Computed values

According to DFT-PBEsol, monoclinic WO3 in P21/c (-2% biaxial strain in the (001) plane) has a volume of 13.3 Å^3/atom. Experimentally, unstrained WO3 (P21/c) has a volume of 13.22 Å³/atom (diffraction).
At the rev-vdW-DF2 level, MgGeO2 in P4mm (at 1.5 GPa) shows a harmonic average of the effective mass of holes over crystal directions of 1.163 m₀.